| formula | symmetry | case | theory | remark | result | experimental value |
|---|---|---|---|---|---|---|
| MoWTe4 | Pmn2_1, No. 31 | 2D sheet, 2 layers thick | PBE+D3(BJ) | - | work function 4.44 eV | - |
| ferroelectric NaNO2(0 1 0) surface | - | d_slab = 10.8 Å | HSE06@PBE | - | computed Eg (direct) 3.953 eV | bulk NaNO2 (Imm2): optical gap = 3.14 eV (293.15 K, optical absorption edge) |
| MoWSi4(1 1 0) surface | P4/mmm, No. 123 | d_slab = 9.1 Å | DFT-PBEsol | doubtful: it includes the strain energy of another functional's geometry | γ_surf 2.50 J m⁻² | - |
| Bi3Se4 | R-3m, No. 166 | 2D sheet, 1-layer slab | PBE+D3(BJ) | - | work function 4.52 eV | - |
| MnCoP | Pnma | (010) surface, 5.1 Å film | DFT (LDA) | doubtful: it includes the strain energy of another functional's geometry | γ_surf 2.93 J m⁻² | - |
| Li4NH(1 1 0) surface | I4_1/a, No. 88 | d_slab = 8.5 Å | PET-MAD-S 1.6 (machine-learned potential) | - | γ_surf 0.91 J m⁻² | - |
| Zn2SSe | P3m1, No. 156 | neutral Zn vacancy (site 4 of 6), 48-atom supercell, elemental reference states | DFT-PBEsol | doubtful | defect formation energy 3.52 eV | - |
| D03 Fe3Co | Fm-3m | (110) surface, 4.0 Å film | r²SCAN+rVV10 | doubtful: it includes the strain energy of another functional's geometry | γ_surf 2.78 J m⁻² | - |
| BaS3 | P-42_1m, No. 113 | - | DFT-r2SCAN | - | computed E_gap 1.82 eV | BaS3 (P-421m): band gap = 2.51 eV (nanostructure, diffuse reflectance) |
| baddeleyite (ZrO2) | - | (0 0 1) surface plane, d_slab = 10.6 Å | DFT-PBEsol | doubtful: it includes the strain energy of another functional's geometry | γ_surf 1.84 J m⁻² | ZrO2 (monoclinic, P21/c): mean surface energy = 1.9 J/m² (surface enthalpy, derived from calorimetric data) |
| WTiSi4 | F222, No. 22 | neutral Ti vacancy, 36 atoms per supercell | PW91 | - | density of states within about 0.4 eV of the Fermi energy 0.315 states/eV per atom | - |
| Al8Se7S | P3m1, No. 156 | Cl-for-Se substitution (site 4 of 7), substituted fraction x = 1/28 | PBE+D3(BJ) | doubtful: the moment doesn't fit the electron count, so bands are partly filled on this k-mesh | total spin magnetic moment of the cell 0.791 Bohr magnetons; maximum atom-resolved spin moment 0.038 Bohr magnetons | - |
| 3R-AlAgO2 | - | Sc-for-Al substitution, substituted fraction x = 1/7 | DFT-r2SCAN | - | length of lattice vector a 2.926 Å; c-axis length 18.41 Å; average nearest-neighbor distance at the 6-coordinate dopant site 2.083 Å; relative change in volume per atom 3.402 % | - |
| AgLi4Cl3Br2 | Immm, No. 71 | - | DFT-r2SCAN | - | direction-averaged optical dielectric constant 3.339; zero-frequency electronic refractive index (directional average) 1.827 | - |
| alpha-Ga2O3 | - | - | DFT-r2SCAN | - | bulk modulus B0 235 GPa | bulk modulus = 220 GPa (powder, synchrotron X-ray diffraction in a diamond-anvil cell) |
| PdTiSi2(0 1 0) surface | P2_1/m, No. 11 | d_slab = 3.5 Å | DFT-r2SCAN | - | density of states within about 0.2 eV of the Fermi energy 0.693 states/eV per atom | - |
| AlGa4N3P2 | R3m, No. 160 | - | DFT-PBEsol | - | cell volume per atom 14.4 Å^3/atom | - |
| PbSnSTe | R3m | neutral S vacancy, 28-atom cell | HSE06@PBE | - | computed max. energy gap near EF 0.425 eV; computed energy of the lowest unoccupied state relative to the highest occupied state 0.425 eV | - |
| GaSe | P-6m2 | sheet, 2 layers | HSE06@PBE | - | computed E_gap 2.20 eV | GaSe (monolayer, P-6m2): band gap = 3.5 eV (monolayer, film, scanning tunnelling spectroscopy) |
| Bi2Te3 | R-3m, No. 166 | 2D sheet, 3 layers thick | DFT (LDA) | - | E_vac − E_VBM 5.13 eV | Bi2Te3 (R-3m): ionisation energy = 5.3 eV (photoemission threshold) |
| In2GaAlO6 | R3 | - | DFT-PBEsol | - | mixing energy relative to Ga3AlO6 and In3AlO6 in the R3 structure 7.726 meV per atom | - |
| SnCu2Ag(0 0 1) surface | Cmcm, No. 63 | d_slab = 4.4 Å | DFT-PBEsol | - | work function 4.50 eV | - |
| B3 ZnO(1 1 0) surface | - | d_slab = 6.4 Å | DFT (LDA) | - | E_vac − E_VBM 6.31 eV | ZnO (P63mc): ionisation energy = 7.82 eV (photoemission threshold) |
| CuNiCo | P3m1, No. 156 | - | DFT-r2SCAN | - | density of states within about 0.2 eV of the Fermi energy 0.918 states/eV per atom; mean magnitude of the group velocity on the Fermi surface 3.448 10⁵ m/s; electron spin polarization in an energy window around EF -69.43 %; maximum atom-resolved spin moment 1.905 Bohr magnetons | - |
| Cr4NiZnSe8 | F-43m, No. 216 | - | PET-OMat-S (machine-learned potential) | - | G_VRH 28.30 GPa; Hill-averaged Young's modulus 74.86 GPa; highest zone-center phonon frequency of the computed cell 276.5 cm⁻¹; mixing energy relative to NiCr2Se4 and ZnCr2Se4 in the Fd-3m structure 6.416 meV per atom; Voigt-Reuss-Hill Poisson ratio ν_VRH 0.322; longitudinal sound velocity vl (polycrystalline) 4.389 km s⁻¹ | - |
| scheelite-type VLuO4 | - | neutral vanadium vacancy, 24 atoms per supercell | DFT-PBE | - | average outward relaxation of the first-neighbor shell around the defect 0.249 Å; maximum displacement of a host atom from its unrelaxed position 0.285 Å | - |
| Al9WTi2 | P4/mmm, No. 123 | Zr-for-Ti substitution, substituted fraction x = 1/4 | DFT-PBEsol | - | length of lattice vector a 3.997 Å; c-axis length 11.70 Å; average nearest-neighbor distance at the 12-coordinate dopant site 2.850 Å; relative change in volume per atom 1.643 % | - |
| Al5InAs6 | P-3m1, No. 164 | - | r²SCAN+D3(BJ) | - | density of states within about 0.4 eV of the Fermi energy 0.194 states/eV per atom | - |
| YSc2InN4 | I-4m2 | (100) surface, 9.3 Å film | DFT-PBEsol | - | mean distance to the closest neighbouring atom 2.208 Å; slab thickness between the outermost nuclei 7.136 Å; shortest interatomic distance 2.137 Å | - |
| NbC(0001) surface | P6_3/mmc, No. 194 | d_slab = 6.7 Å | DFT-PBE | - | work function 3.52 eV | NbC (Fm-3m): work function = 3.8 eV |
| Ir2Mn2LaAs12 | C2/m, No. 12 | - | DFT-PBEsol | - | magnetic moment per atom 0.06 Bohr magnetons per atom | - |
| Ti2TaGe2Si4 | P2, No. 3 | - | WC | doubtful: it includes the strain energy of another functional's geometry | mixing energy relative to Ta3Ge2Si4 and Ti3Ge2Si4 in the C222 structure -20.06 meV per atom | - |